First-principles data

Formula & Symmetry & System & experimental value & Theory & Remark & Result \\
\hline
substitution of Si by P at the coherent interface formed by C54 TiSi$_{2}$(001) and the O-terminated (0001) surface of α-quartz SiO$_{2}$ & - & one solute atom per 0.59 nm², matched at 1:1 surface cells, rotated by 0.1°, SiO2 strained by -2.9% and -3.4%, with a the shortest axis and c the longest & - & DFT-PBEsol & the same calculation in r2SCAN missed its lab check; an idealized interface, with no sites tried inside the SiO2; the conductor would break within itself first; the fracture surfaces are metastable; the bare oxygen-rich face may have a lower form & change in ideal work of separation per segregant atom, Rice-Wang thermodynamic model, segregant on the TiSi$_{2}$ fracture surface (negative if embrittling) -0.27 eV \\
in-plane diffusion of the Ru self-interstitial at the Σ5 (310)[001] symmetric tilt GB of CsCl-type RuAl & - & - & - & RPBE & not checked against measurements & defect segregation energy, E$_{seg}$, from the RuAl bulk to the boundary (negative for attraction) -3.41 eV \\
loss of one CH$_{3}$CH(CH$_{2}$)CH$_{3}$ ligand from Al(CH$_{3}$CH(CH$_{2}$)CH$_{3}$)2(Me-amd)* to give Al(CH$_{3}$CH(CH$_{2}$)CH$_{3}$)(Me-amd)* + CH$_{3}$CH(CH$_{2}$)CH$_{3}$* on RhAl(110) (Al/Rh-terminated) & - & Me-amd: N,N'-dimethylacetamidinate & - & harmonic transition-state theory on RPBE//rev-vdW-DF2 & the reactant is unbound in this method, so this means little & log10 k$_{fwd}$ (s⁻¹) at 200 °C 10.2; log10 k$_{fwd}$ (s⁻¹) at 300 °C 10.8; log10 k$_{fwd}$ (s⁻¹) at 400 °C 11.3 \\
adsorbate-free TiN(100) & - & ordered monolayer of the thiol C11H24S (R-SH → RS* + ½ H2, R = undecyl), 4.48 molecules per nm², 2 per cell & - & rev-vdW-DF2 & not checked against measurements & energy change per molecule on reaction of the gas with the uncoated surface (negative if energy is released) -2.05 eV; reaction energy per unit area relative to the uncoated surface and gas-phase molecules (negative = favorable) -9.2 eV/nm²; bare-substrate work function 3.19 eV \\
anosovite-type tantalum(V) nitride & - & Na-for-Ta substitution (Na$_{\mathrm{Ta}}$), on the 4c site with 6 N neighbours at a mean 2.08 Å & - & r²SCAN with HSE06 band edges & a charge may not be stable & (0/4-) charge transition level above the VBM 1.12 eV; (0/4-) charge transition level below the CBM 1.15 eV \\
free pair of neutral argon and indium atoms & - & lowest electronic state found, head-on collision, by centre-of-mass energy & - & scalar-relativistic LDA & not checked against measurements & minimum interatomic separation R$_{min}$ in a collision at 1000 eV 0.586 angstrom; minimum interatomic separation R$_{min}$ in a collision at 3000 eV 0.3964 angstrom \\
P42/nmc ZrO$_{2}$ containing 6.25 cation% Al, 3.12 cation% Ge and compensating vacancies on 1.56% of O sites & - & stress-free, one quasi-random Zr29Al2GeO63 cell & - & DFT (LDA) & not checked against measurements & calculated E$_{g}$ (counting any defect levels) 3.91 eV \\
B_Ti defect at a depth of 4.6 Å in Si/Ti-terminated C54-TiSi$_{2}$(131) & - & axes a < b < c, B relaxes off the site & - & rev-vdW-DF2 & metastable, as the impurity lies lower away from the site & vertical position of B above the clean surface's outermost atoms -3.44 angstrom; B displacement from the ideal lattice site 1.36 angstrom; distance between B and the closest Si atom 2.03 angstrom; Bader charge on B -0.93 e; maximum host-atom displacement 0.55 angstrom \\
In-Ga-Zn oxide (amorphous, 5:1:6 metal atomic ratio) & - & In atom (bonded to 5 O and 1 H; to 5 O without the defect; 2.23 Å from the defect) at an O vacancy holding two H (charge 0; as two H on metals; the missing O was bonded to 1 In and 3 Zn; nearest metals Zn at 1.9 Å, Zn at 1.9 Å, In at 2.1 Å, Zn at 2.2 Å and In at 3.6 Å) & - & DFT-r2SCAN & such values missed their lab check, which had only other elements; a learned potential made the glass & C_Q(¹¹⁵In) 164 MHz; asymmetry parameter of the nuclear quadrupole interaction 0.42 \\
In-Ga-Zn oxide (amorphous, 2:1:2 metal atomic ratio) & - & In atom (with a share of the trapped electrons; neighbours O at 2.12, 2.17, 2.20 and 2.25 Å; nearest metal In at 2.87 Å; 2.12 Å from the defect) at an O vacancy holding one H (charge -1; as H on metal; the missing O was bonded to 3 In; nearest metals In at 2.1 Å, In at 2.1 Å, In at 2.2 Å, Ga at 3.3 Å and In at 3.3 Å) & - & HSE06 on r²SCAN geometries & such values missed their lab check, which had only other elements; a learned potential made the glass; metals trap two of the electrons, and in HSE06 such forms are almost never as stable as charge +1 & C_Q(¹¹⁵In) -203 MHz; asymmetry parameter of the nuclear quadrupole interaction 0.54 \\
Ga$_{2}$Mg & #55 & r2SCAN structure, axes c < a < b & - & DFT-PBEsol & - & ρ₀λ product along a (constant mean free path approximation) 17.7 ×10⁻¹⁶ Ω m²; (ρ₀λ)_b, constant mean free path 28.0 ×10⁻¹⁶ Ω m²; c-axis ρ₀λ figure of merit in the constant-mean-free-path approximation 11.3 ×10⁻¹⁶ Ω m²; product of bulk resistivity and electron mean free path ρ$_{0λ}$ (constant λ, conductivity averaged over directions) 16.6 ×10⁻¹⁶ Ω m² \\
one N$_{2}$ molecule on free-standing single-layer graphene with one N-substituted nanopore (six C atoms of one ring removed, 6 edge C → N) & - & - & - & rev-vdW-DF2 on r²SCAN+rVV10 geometries & r2SCAN+rVV10 missed its lab check on the few such cases measured; partly strain, at r2SCAN+rVV10's lattice constant & transition-state energy E$_{TS}$ for crossing the membrane, relative to the free gas 0.41 eV; barrier to pass through the sheet from its deepest physisorption well 0.58 eV \\
Al & Fm-3m & jump of one solute Pt atom into a neighboring Al vacancy, 2.83 Å jump with fractional vector 0, 0.5, 0.5 & - & RPBE + a wind-force scattering model & the same calculation in r2SCAN missed its lab check & electron-wind parameter K = ρZ_wind for I ∥ jump vector, counted negative when the wind drives the atom along the electron flow -379 micro-ohm cm \\
ruthenium monosilicide & #221 & self-supporting film (orientation (110), thickness 0.41 nm), 2 atomic layers, 300 K, current along [1-10] & - & RPBE on rescaled r²SCAN geometries & not checked against measurements & ballistic electrical conductance per unit transverse length 5.29 G₀/nm; area-normalized ballistic conductance 0.982 ×10¹⁵ S/m²; bulk-normalized ballistic conductance per area 2.23; conductivity relative to bulk at the same constant relaxation time 1.09 \\
Li2Pt & P6/mmm & - & a = 4.2, c = 2.655 Å (diffraction) & DFT-r2SCAN & the lattice has imaginary phonons at 295 K in one or more functionals & unit-cell parameter a 4.169 angstrom; c lattice constant 2.6576 angstrom \\
NiI* dissociation to Ni* + I* at the Al/Ni-terminated NiAl(110) surface & - & - & - & rev-vdW-DF2 & - & length of the breaking Ni-I bond in the transition state 4.29 angstrom; ν‡ (magnitude of the imaginary frequency, fixed slab) 11 cm⁻¹; Bader charge on the adsorbate in the transition state (net) -1.09 e; ZPE correction to E$_{a}$,fwd -0.01 eV \\
dissociation of adsorbed BBr into adsorbed B and Br on Mo(111) & - & - & - & harmonic transition-state theory on optB88-vdW//rev-vdW-DF2 & the same calculation in rev-vdW-DF2 missed its lab check on barriers; no saddle, as the path falls straight to the products; a reactant or product has no intact minimum & log10(k$_{rev}$/s⁻¹) at 300 °C, per site at unit coverages -12.0 \\
B11 AgZr & - & - & - & RPBE + Boltzmann transport with electron-phonon scattering & the same calculation in r2SCAN missed its lab check on Hall coefficients for a constant mean free path & ordinary R$_{H}$ (B ∥ a, B → 0, 295 K) 2.31 ×10⁻¹⁰ m³/C; initial slope dρ_H/dB of the ordinary Hall resistivity at 295 K for B ∥ c (negative if electron-like) 0.550 ×10⁻¹⁰ m³/C; orientationally averaged weak-field ordinary Hall coefficient at 295 K 1.73 ×10⁻¹⁰ m³/C; Hall mobility μ$_{H}$ limited by electron-phonon scattering (T = 295 K, from orientationally averaged quantities) 10 cm2/V·s \\
IGZO & #10 & Mg interstitial (Mg$_{\mathrm{i}}$), with its cations ordered, in the lowest form on its migration path & - & DFT-PBEsol & not checked against measurements & lowest principal value of the elastic dipole tensor for q = +2, E$_{F}$ = E$_{VBM}$ (positive = expansive) 8.7 eV; elastic dipole P$_{mid}$ (intermediate eigenvalue, positive for outward expansion of the crystal), charge +2, E$_{F}$ = VBM 14.9 eV; elastic dipole tensor, max. principal value (q = +2, E$_{F}$ at VBM, > 0 for expansion) 32.1 eV \\
the gas-phase dissociation GeMeI⁺ → GeI⁺ + CH3 & - & - & - & ωB97M-V//ωB97X-D3(BJ) & not checked against measurements & 0 K dissociation energy 1.38 eV \\
4H-silicon carbide & #186 & S–H defect pair (S$_{\mathrm{C}}$–H$_{\mathrm{i}}$), 4H polytype, charge +1, Cs symmetry, local vibrational mode: the highest of 3, mainly a stretch of Si-H & - & DFT-r2SCAN & - & mode kinetic energy fraction on the defect H 0.98; angle between the c axis and the displacement of the defect H atom 70 deg \\
amorphous SiO$_{2}$ with 4.1 OH/nm² & - & reaction [C4H6O2]H* + RuO4 → [C4H6O2]ORuO2(OH)* at a full inhibitor layer of butanoic acid (bound by nPrCOOH + OH* → C4H7O2* + H2O; 3.4 per nm²), 1.45 nm² cell & - & HSE06-D3(BJ)//r²SCAN+rVV10 & not checked against measurements; one patch of a glass that a learned potential made; the slab has a lower form & energy of the adsorbed products relative to the separated reactants -2.12 eV \\
gas-phase reaction SbMe2(NiPr2) → SbMe2 + NiPr2 & - & - & - & a collision-limit estimate on PBE0-D3(BJ) & not checked against measurements & log10 of the upper limit to the high-pressure-limit rate constant (s⁻¹) at 200 °C -2.7; log10 of the upper limit to the high-pressure-limit rate constant (s⁻¹) at 300 °C 1.2; log10 of the upper limit to the high-pressure-limit rate constant (s⁻¹) at 400 °C 4.0 \\
the gas-phase ion-pair formation e⁻ + Hf(NMe2)2(OMe) → Hf(NMe2)2⁺ + OCH3⁻ + e⁻ & - & - & - & B2GP-PLYP-D3(BJ)//ωB97X-D3(BJ) & not checked against measurements & thermodynamic threshold energy at 0 K 9.22 eV \\